## CdHgZn₂Te₂Se₂ (P1)
DD-RSH-CAM results
computed smallest direct gap: 1.497 eV

## RbTl₃I₄ (rubidium thallium iodide) (Cmmm)
evGW@r2SCAN results
computed smallest direct gap: 4.379 eV

## LiCa₂AgCl₆ (lithium calcium silver chloride) (R3), under 2 GPa
LDA results
computed smallest direct gap: 3.758 eV

## SnO (tin monoxide) (Pca2₁), under uniaxial strain of +3% in the [100] direction
LDA results
computed smallest direct gap: 1.958 eV
expt.: unstrained SnO (P4/nmm): smallest direct gap = 2.5 eV

## Ga₂Al₃AsSb₄ (Cm), under uniaxial strain of -2% in the [010] direction
HLE17 results
computed smallest direct gap: 0.616 eV

## SnS₂ (tin disulfide) (R-3m), under 2 GPa
rev-vdW-DF2 results
computed smallest direct gap: 1.409 eV
expt.: SnS2 (P-3m1) at ambient pressure: smallest direct gap = 2.88 eV (optical measurement)

## MgSnP₂O₈ (C2/m)
SCAN results
computed smallest direct gap: 3.948 eV

## Rn (Im-3m), under 6 GPa
LAK results
computed smallest direct gap: 5.317 eV

## CaTiN₂ (calcium titanium nitride) (I-42d)
DD-RSH-CAM results
computed smallest direct gap: 4.244 eV

## PbCdSe₂ (lead cadmium selenide) (P6₃mc), under uniaxial strain of -4.5% in the [11-20] direction
HSE06 results
computed smallest direct gap: 1.647 eV

## O1-nickel dioxide (P-3m1)
HSE06+D3(BJ) results
computed smallest direct gap: 2.579 eV

## alpha-zinc phosphide (P4₂/nmc), -3% biaxial strain parallel to (001)
HSE06 results
computed smallest direct gap: 1.013 eV
energy relative to the unstrained cell: 14.03 meV/atom
mean in-plane stress, positive in tension: -3.790 GPa
expt.: unstrained Zn3P2 (P42/nmc): band gap = 1.5 eV (300 K, direct)

## C₆H₉N₃S₂ (P2₁), +1.2% biaxial strain parallel to (001)
HSE12 results
computed smallest direct gap: 3.226 eV
hole mass (harmonic mean over directions): 2.743 m_e

## MgCdHg₂Se₄ (magnesium cadmium mercury selenide) (I-42m), +3% (110) biaxial strain, out-of-plane dimension fixed
HSE06 results
computed smallest direct gap: 0.881 eV
energy relative to the unstrained cell: 16.61 meV/atom
mean in-plane stress, positive in tension: 2.991 GPa

## In₃AlO₆ (indium aluminum oxide) (Cmc2₁)
M06-SX results
computed smallest direct gap: 2.851 eV

## Ag6AsPO8 (R3)
HSE06 results
remark: doubtful
computed smallest direct gap: 1.637 eV

## CaHfO₃ (calcium hafnate) (R-3)
LDA results
computed smallest direct gap: 5.049 eV

## Sb4Ta2O11 (P-1)
HSE06 results
computed smallest direct gap: 3.773 eV

## CsCuO (cesium copper oxide) (I4/mmm)
r²SCAN results
computed smallest direct gap: 1.299 eV

## YbLa2O4I (P4/mmm), +2% biaxial strain in the (001) plane
HSE06 results
remark: 4f levels left out
computed smallest direct gap: 3.936 eV
energy relative to the unstrained cell: 9.462 meV/atom
mean in-plane stress, positive in tension: 3.830 GPa

## InAlO₃ (indium aluminum oxide) (R3c)
PBEsol results
computed smallest direct gap: 2.427 eV

## C4Cl3CoO4Ge (R3), at 1.5 GPa
optB88-vdW results
computed smallest direct gap: 2.809 eV

## SbNi2GaO6 (R3)
r²SCAN results
computed smallest direct gap: 1.538 eV

## Pb₄SnSTe₄ (I4mm)
HISS results
computed smallest direct gap: 0.610 eV

## B₇N₃P₃As (Imm2)
HSE06 results
computed smallest direct gap: 1.204 eV

## C₉H₈BrNO₂ (P-1), under 2 GPa
r2SCANh results
computed smallest direct gap: 2.582 eV

## CdPb5S2Se4 (P1)
r²SCAN results
computed smallest direct gap: 0.820 eV

## hexagonal diamond Si (P63/mmc)
PBE0 results
computed smallest direct gap: 2.342 eV
expt.: Si (Fd-3m): smallest direct gap = 3.5 eV (approximate value)

## CuHg₂AlTe₄ (copper mercury aluminum telluride) (Pmn2₁), ε = -3% along [100], all other strain components zero
r²SCAN results
computed smallest direct gap: 0.479 eV

## Ga₃AlPAs₃ (Pmm2), under uniaxial strain of +3% in the [100] direction
HSE06 results
computed smallest direct gap: 1.747 eV
energy relative to the unstrained cell: 7.323 meV/atom
uniaxial stress, positive in tension: 3.549 GPa

## Xe (xenon) (Fm-3m)
SCAN+rVV10 results
computed smallest direct gap: 6.808 eV
expt.: Xe (solid, Fm-3m): band gap = 9.27 eV

## Na₅AgAs₂S₈ (Pm)
M06-2X results
computed smallest direct gap: 5.299 eV